Simulation summary

Compound	Space group	System	Method	Result	observed
Sr2AlSbO6	P4/mmm	-	HSE06	calculated minimum direct band gap 3.43 eV; mass per unit volume 5.87 g/cm³; energy relative to competing phases 57 meV per atom	-
PbZrS2	P63/mmc	-	r2SCAN	ΔHf -1.33 eV atom⁻¹	-
LiYPd2As2	P63/mmc	-	linear response in PBEsol	dimensionless e-ph coupling constant 0.62	-
IrSbS	Pca21	element: Sb	PBEsol, harmonic	lowest Γ-point optical phonon frequency (PBEsol, negative if imaginary) 107 cm-1; PBEsol maximum zone-center phonon frequency without the nonanalytic term 361 cm-1; minimum phonon wavenumber over wave vectors that double the unit cell (DFT-PBEsol, negative when imaginary) 69 cm-1; largest imaginary phonon frequency from PBEsol (shown as negative, 0 if none) 0 cm-1; maximum phonon frequency (PBEsol) 362 cm-1; average phonon frequency (PBEsol) 214 cm-1	-
Tl2TiO3	Pnma	-	HSE06	calculated minimum direct band gap 3.02 eV; calculated band-gap energy (incl. SOC) 2.79 eV	-
RaPdH3	I4/mcm	-	r2SCAN	magnetization M 0.00 μB/atom	-
LuPO4 (lutetium phosphate)	Cmcm	-	r2SCAN	mass per unit volume 6.45 g/cm³; energy of cohesion 6.40 eV atom⁻¹	LuPO4 (I41/amd): density = 6.53 g/cm³
Li2PtP	F-43m	-	PBEsol	mass per unit volume 8.16 g/cm³; DOS(EF) 0.31 per eV per atom	-
Li2MgPt	F-43m	-	r2SCAN	bulk resistivity at room temperature 11.5 μΩ·cm	-
Mg6SbPN2	Imm2	-	r2SCAN	average volume per atom 15.4 Å³ per atom	-
BiSb3O6	P1	-	rev-vdW-DF2	average volume per atom 17.9 Å³ per atom	-
UO2(SeO3)	P21/m	-	r²SCAN+rVV10	magnetization M 0.00 μB/atom	-
RbYCdSe3	Cmcm	-	r2SCAN	average volume per atom 30.4 Å³ per atom	-
RhTeI	C2/m	-	r²SCAN+rVV10	magnetization M 0.00 μB/atom	-
delafossite AgFeO2	R-3m	-	r²SCAN+rVV10	highest magnetic moment on any atom 3.87 μ_B; saturation magnetization 0.00 T; energy advantage of parallel spin alignment over the best alternative arrangement -42 meV per magnetic atom	-
perovskite sodium zinc fluoride	-	-	HSE06+D3	average volume per atom 11.5 Å³ per atom	volume = 11.72 Å³/atom (293 K, diffraction)